First-principles data

PET-OMat-S (machine-learned potential) run on NaBaCdAs (space group P4/nmm), on the lattice of NaBaCdSb finished: elastic stiffness coefficient c11 = 0.73 GPa, elastic stiffness coefficient c12 = 36.38 GPa, elastic stiffness coefficient c13 = 6.53 GPa, elastic stiffness coefficient c33 = 14.97 GPa, elastic stiffness coefficient c44 = 2.63 GPa
vdW-DF-cx run on anatase (titanium(IV) oxide) finished: reciprocal of the direction-averaged inverse hole effective mass = 1.415 m₀ [experiment: hole mass 0.8 m_e (anatase)]
r2SCAN run on orthorhombic HfCoSi (space group Pnma, orthorhombic), +1% biaxial strain in the (010) plane finished: longest Co–X distance (X = first-shell neighbor) = 2.471 Å, relative change in the (010) interplanar spacing = -0.854 %
PBEsol run on tetragonal niobium monoarsenide (space group I41md, tetragonal), -2.25% uniaxial strain along [110] finished: V/N = 17 Å3/atom [experiment: unstrained NbAs (I41md): volume 17.39 Å³/atom (diffraction)]